Computed values

Q: What does DFT-PBEsol give for orthorhombic tantalum niobium tungsten phosphide TaNb2WP4 [Pmm2]?
A: The θD^el is 496.1 K.

Q: What does DFT-PBEsol give for tetragonal strontium chromium carbide SrCr2C2 [I4/mmm] (-0.5% biaxial strain in the (001) plane)?
A: The magnetization M is 0.00 μB/atom.

Q: What does DFT-r2SCAN give for Li2PbGeSeS3 [Cm]?
A: The formation enthalpy is -0.94 eV per atom.

Task: estimate the DFT-r2SCAN result for monoclinic CaOF [C2/m].
Answer: softest optical mode frequency at q = 0 (negative if unstable) 146.3 1/cm, average high-frequency dielectric constant 2.575 and n_avg (long-wavelength limit, mean over directions) 1.605

Task: estimate the DFT-HSE06 result for MgTaRu2 [P4/mmm] (remark: without LO-TO splitting).
Answer: highest phonon wavenumber at q = 0 (without LO–TO splitting) 326 1/cm

When unstrained Si3N4 (P63/m) is measured, the volume is 10.42 Å³/atom (diffraction).
Q: What does MACE-MPA-0 (machine-learned potential) give for gamma-Si3N4 [Fd-3m] (+3% biaxial strain in the (111) plane)?
A: The volume is 9.0 Å³/atom.

Task: estimate the DFT-r2SCAN result for tetragonal RbIF [I4/mmm] (on the lattice of CsIF) (remark: without LO-TO splitting).
Answer: highest phonon wavenumber at q = 0 (without LO–TO splitting) 236 1/cm

In experiments on KH (Fm-3m), the cohesive energy is 88 kcal/mol (atomization energy per formula unit).
Q: What does AFQMC give for rhombohedral potassium hydride KH [R3m]?
A: The E_coh per atom is 1.844 eV per atom.

Q: What does PET-MAD-S 1.6 (machine-learned potential) give for trigonal Zn2CdSeTe2 [P3m1]?
A: The formation enthalpy is -0.63 eV per atom.

When unstrained Lu2Si2O7 (C2/m) is measured, the optical gap is 7.15 eV (10 K, exciton peak in synchrotron VUV luminescence excitation).
Q: What does DD-RSH-CAM+SOC give for monoclinic Lu2Si2O7 [C2/m] (+1.5% biaxial strain in the (100) plane)?
A: The calculated bandgap energy is 8.67 eV.

Task: estimate the DFT-HSE06 result for RuAgCu2 [Pmm2].
Answer: formation enthalpy 0.37 eV per atom

Q: What does MACE-MPA-0 (machine-learned potential) give for rhombohedral cadmium zinc selenide CdZn6Se7 [R3m] (remark: without LO-TO splitting)?
A: The highest phonon wavenumber at q = 0 (without LO–TO splitting) is 226 1/cm.